First-principles data

Compound, Symmetry, Method, Result, experimental value
K2TiSe2S, C2/c, HSE06, calculated minimum direct band gap 1.98 eV, -
K2NbO3(OH), Pc, r²SCAN, total (electronic + ionic) dielectric constant 46.9, -
ScCuBe4, P6222, r²SCAN, formation energy from the elements -0.21 eV per atom, -
AlSCl, Pmn21, HSE06, calculated minimum direct band gap 4.94 eV, -
K2W2O7, P21/c, DD-r2SCANH with spin-orbit coupling, minimum direct energy gap less the fundamental gap with the dielectric-dependent hybrid DD-r²SCANH 0.62 eV, -
Ba3Ga2Si2, Immm, r²SCAN, volume per atom 30.6 Å³ per atom, -
potassium lithium lanthanum antimonide KLi2LaSb2, P-3m1, r2SCAN+rVV10, calculated band-gap energy 0.98 eV, -
2H-MoSe2, P63/mmc, r²SCAN, conduction-band density of states effective mass 3.01 m_0; lightest principal electron mass 0.66 m_0; m*e along the heaviest axis 0.96 m_0; CB to CB+1 separation ΔE at the CBM k-point 0.61 eV; hole density-of-states effective mass 1.02 m_0; minimum eigenvalue of the hole effective-mass tensor 1.04 m_0, "MoSe2 (P63/mmc): electron mass = 0.8 m_e (monolayer), hole mass = 0.6 m_e (monolayer, 80 K, micro-ARPES)"
SrMg2N2, P-3m1, HSE06, magnetization M 0.00 μ_B/atom, -
copper zirconium telluride Cu4ZrTe4, P-43m, r2SCAN+rVV10, magnetization M 0.00 μ_B/atom, -
Zr4CON2, Pmmm, PBE, volume per atom 12.4 Å³ per atom, -
sodium titanium oxide Na2TiO3, C2/c, HSE06, calculated minimum direct band gap 5.38 eV, -